DFT results

Within r2SCAN, MgTaOs2 (No. 225) is found to have an E_form of -0.2 eV per atom.
K2Te3 (potassium tritelluride) (No. 62) was studied in r2SCAN+rVV10, where its E_form equals -0.9 eV per atom.
TiZn2In (No. 123) was studied in r2SCAN, where its E_form equals -0.2 eV per atom.
monoclinic Ga2S3 (Cc) was studied in r2SCAN, where its E_form equals -0.8 eV per atom. In experiments on it, the formation enthalpy is -516 kJ/mol, or -1.07 eV/atom (298 K, thermochemical tables).